PBE+D3(BJ) predicts that GeSSe in P-3m1 (remark: without LO-TO splitting) has a top zone-centre optical mode of 375 1/cm.

MACE-MPA-0+D3(BJ) (machine-learned potential) predicts that InAgTi2O6 in I-42m (remark: without LO-TO splitting) has a top zone-centre optical mode of 782 1/cm.

PBE gives wurtzite aluminum arsenide (remark: without LO-TO splitting) a top zone-centre optical mode of 349 1/cm. In the lab, AlAs (zinc blende, F-43m) shows a highest zone-centre phonon of 363 cm⁻¹ (Raman).

PET-MAD-S 1.6+D3(BJ) (machine-learned potential) gives Cs2Cd2Cl3Br3 in Pmm2 (remark: without LO-TO splitting) a top zone-centre optical mode of 252 1/cm.

PBEsol gives a 2D form of PtSe2 (platinum diselenide) (uniaxial ΔL/L_0 = +0.5% along the in-plane direction orthogonal to a shortest lattice vector) (remark: without LO-TO splitting) a top zone-centre optical mode of 230 1/cm.

PBE+D3(BJ) predicts that 3R-indium monoselenide (remark: without LO-TO splitting) has a top zone-centre optical mode of 222 1/cm. Experiment gives it a highest zone-centre phonon of 227 cm⁻¹ (gamma (layered), Raman).

EAM (force field) predicts that CoPt in Pm-3m (at 6 GPa) (remark: without LO-TO splitting) has a top zone-centre optical mode of 237 1/cm.

PET-MAD-S 1.6 (machine-learned potential) predicts that In2AlNSb2 in C2/m (remark: without LO-TO splitting) has a top zone-centre optical mode of 1083 1/cm.

MACE-MPA-0 (machine-learned potential) gives Fe2CoPd in Pmmm (remark: without LO-TO splitting) a top zone-centre optical mode of 211 1/cm.

PBEsol predicts that ordered In0.5Sc0.5N in P3m1 (remark: without LO-TO splitting) has a top zone-centre optical mode of 561 1/cm.

PET-OMat-S (machine-learned potential) predicts that Y2ScGaN4 in R-3m (remark: without LO-TO splitting) has a top zone-centre optical mode of 592 1/cm.

PET-MAD-S 1.6+D3(BJ) (machine-learned potential) predicts that AlBNSb in P-6m2 (remark: without LO-TO splitting) has a top zone-centre optical mode of 947 1/cm.

PET-OMAD-S (machine-learned potential) predicts that W3VGeSi7 in I4mm (remark: without LO-TO splitting) has a top zone-centre optical mode of 416 1/cm.

MACE-MPA-0 (machine-learned potential) predicts that Cs2AuInBr6 in Pmn2_1 (remark: without LO-TO splitting) has a top zone-centre optical mode of 220 1/cm.

PBEsol gives MgCd3Zn2S6 in P3m1 (remark: without LO-TO splitting) a top zone-centre optical mode of 385 1/cm.

PBE gives defect chalcopyrite mercury indium selenide (under biaxial strain of -1.5% in the (001) plane) (remark: without LO-TO splitting) a top zone-centre optical mode of 205 1/cm.